- Cs2PbCl6 [Fm-3m]: HSE06 calculated minimum direct band gap 2.42 eV
- Cs2Pd3Se4 [Fmmm]: HSE06 calculated minimum direct band gap 2.08 eV
- AgCl4OTa [C2/m]: HSE06 calculated minimum direct band gap 3.33 eV
- 3R-In2S4Zn: HSE06 calculated minimum direct band gap 1.10 eV; vs experimental value: band gap = 2.86 eV (300 K, direct, allowed, optical)
- S3O8 [P1]: HSE06 calculated minimum direct band gap 5.05 eV
- B2O9Si2Zn2 [P2_1]: HSE06 calculated minimum direct band gap 6.00 eV
- CaGaSnH [P3m1]: HSE06 calculated minimum direct band gap 1.63 eV
- H2LiNa [R-3m]: r2SCAN calculated minimum direct band gap 4.74 eV
- K2O3Th [C2/m]: HSE06 calculated minimum direct band gap 5.27 eV
- B2KNaO4 [R32]: HSE06 calculated minimum direct band gap 5.85 eV
- Al2B2O7Sn [R-3]: r2SCAN+rVV10 calculated minimum direct band gap 4.26 eV
- pyrite-type O2Zn: HSE06 calculated minimum direct band gap 4.60 eV
- LaO6SbSn [R3]: HSE06 calculated minimum direct band gap 3.27 eV, density 6.46 g/cm3, ΔE vs. competing phases 187 meV atom⁻¹
- Al2CTe [I-42d]: HSE06 calculated minimum direct band gap 1.37 eV, density 4.34 g/cm3, ΔE vs. competing phases 90 meV atom⁻¹
- BiLiO5Pb3 [Cm]: HSE06 calculated minimum direct band gap 3.17 eV, density 7.47 g/cm3, ΔE vs. competing phases 120 meV atom⁻¹
- CaHNa2Sb [P4/mmm]: HSE06 calculated minimum direct band gap 2.12 eV, calculated energy gap including spin-orbit interaction 0.97 eV
- O9Tl8V2 [P-3]: r2SCAN+rVV10 calculated minimum direct band gap 1.33 eV
- rosiaite-type CaO6Sb2: HSE06 calculated minimum direct band gap 5.10 eV
- Li6BAs3 [R-3c]: r2SCAN+D4 calculated minimum direct band gap 1.09 eV
- BiRhS [P2_13]: HSE06 calculated minimum direct band gap 1.31 eV
- InOCl [Pmmn]: vdW-DF3-opt2 calculated minimum direct band gap 2.56 eV
- KI [Pm-3m]: HSE06 calculated minimum direct band gap 4.82 eV; vs experimental value: KI (rocksalt, Fm-3m): band gap = 6.2 eV
- BaO6PbTi2 [Amm2]: HSE06 calculated minimum direct band gap 3.94 eV
- B2BeO8Sn4 [P-4]: HSE06 calculated minimum direct band gap 2.15 eV